Calculated properties

Crystal; Space group; Case; Method; Remark; Result; observed
CuAu-ordered Al0.5Ga0.5As; -; -; r2SCAN+D3(BJ); -; energy relative to the composition-weighted average of GaAs and AlAs in their F-43m forms 3.564 meV/atom; -
Ir2PtNiSi4; Pm; Sb substituting for Si (site 2 of 4), 1 in 16; r²SCAN; -; electronic DOS in a window of about ±0.4 eV centered on the Fermi energy 0.236 states/eV per atom; -
Al3TiO6; R3; -; GGA-PBE; -; largest atomic spin magnetic moment 0.854 Bohr magnetons; -
TiSnSe4; P2/m; sheet, 2 layers; PBE+D3(BJ); -; energy of cleavage 0.44 J/m^2; -
NiSi3P4; Fmm2; neutral Li interstitial, under +0.75% of biaxial strain in the (110) plane, 32-atom cell, from the pure elements; GGA-PBEsol; -; formation energy 0.33 eV; -
ordered InSe0.75S0.25; Pm; -; PET-MAD-S 1.6+D3(BJ) (machine-learned potential); -; "Hill-averaged shear modulus GH 20.83 GPa; modulus of elasticity (Hill average) 51.60 GPa; highest Γ-point phonon frequency of the simulation cell 300.0 cm-1; energy relative to the composition-weighted average of InS and InSe in their Pnnm forms 4.106 meV/atom; isotropic Poisson ratio (VRH) 0.239; polycrystalline longitudinal sound velocity 3.223 km s⁻¹"; -
Ge2Si5C; Pmm2; neutral Si vacancy (site 2 of 3), 32-atom cell, from the pure elements; PBE+D3(BJ); doubtful: it includes the strain energy of another functional's geometry; formation energy 1.96 eV; -
MgSnAs2; R3m; -; RPBE; -; mean atomic volume 30.2 A^3/atom; -
Fe2PtNi; Pmmm; (110) surface, 6.3 Å film; PET-OMat-S (machine-learned potential); -; surface energy γ 1.90 J/m^2; -
Zn3BeS3Se(11-20) surface; R3m; film thickness 9.4 Å; GGA-PBEsol; -; electron affinity 3.50 eV; -
InScYN3; Imm2; Ti_In defect, -1% biaxial strain in the (100) plane, 1/5 doping; r2SCAN+rVV10; doubtful: the moment doesn't fit the electron count, so bands are partly filled on this k-mesh; "total spin moment per cell 0.703 Bohr magnetons; largest atomic spin magnetic moment 0.338 Bohr magnetons"; -
rock-salt CsH; Fm-3m; -; SevenNet-0 (machine-learned potential); -; mean atomic volume 33.1 A^3/atom; volume 32.40 Å³/atom (diffraction)
Ga5PAs2Sb2; R3m; (11-20) surface, 6.2 Å film; r²SCAN; -; "mean nearest-neighbour distance 2.474 angstrom; slab thickness d between the centres of the outermost atoms 4.959 angstrom; minimum nearest-neighbour distance 2.319 angstrom"; -
tantalum pentoxide(010) surface; Cmmm; film thickness 19.7 Å; MACE-MPA-0 (machine-learned potential); -; surface energy γ 0.69 J/m^2; -
titanium orthosilicate; F-43m; Bi_Si defect, 1 of 4 replaced; AM05; -; "total spin moment per cell 1 Bohr magnetons; largest atomic spin magnetic moment 0.164 Bohr magnetons"; -
PtSnS4; Imma; neutral Sn_Pt defect, 24-atom cell, μi = μi(pure element); vdW-DF-C09; -; formation energy -0.21 eV; -
In4AlGaP6; P1; -; GGA-PBEsol; -; "mass density 4.357 g cm⁻³; mean nearest-neighbour distance 2.437 angstrom; lattice parameter a 8.102 angstrom; b-axis length 8.114 angstrom; lattice constant c 10.71 angstrom; average nearest-neighbor distance around Ga (CN = 4) 2.389 angstrom"; -
IrLaSi3; I4mm; -; GGA-PBE; -; formation energy -0.85 eV atom⁻¹; -
Ta2ScYO8; P2; neutral Sc_Ta defect (site 2 of 2), 24-atom host supercell; GGA-PBEsol; -; "average displacement of first-nearest-neighbor atoms away from the defect site 0.093 angstrom; maximum host-atom displacement 0.121 angstrom"; -
tetragonal zirconia(100) surface; -; film thickness 3.6 Å; SevenNet-l3i5+D3(BJ) (machine-learned potential); -; surface energy γ 1.13 J/m^2; ZrO2 (tetragonal, P42/nmc): mean surface energy 0.9 J/m² (nanostructure, surface enthalpy, nanocrystalline samples, area from XRD crystallite size, oxide melt solution calorimetry)
TiSiGe; F222; (110) surface, 4.2 Å film; GGA-PBEsol; doubtful; electronic DOS in a window of about ±0.2 eV centered on the Fermi energy 0.451 states/eV per atom; -
CdPbTe2(11-20) surface; R-3m; film thickness 8.8 Å; GGA-PBEsol; -; surface energy γ 0.29 J/m^2; -
Zn3CdO4; P-43m; -; r²SCAN; doubtful: it includes the strain energy of another functional's geometry; energy relative to the composition-weighted average of CdO and ZnO in their F-43m forms 24.10 meV/atom; -
GaBaLiP2; I-4m2; -; GGA-PBE; -; harmonic average of the effective mass of holes over crystal directions 0.272 m₀; -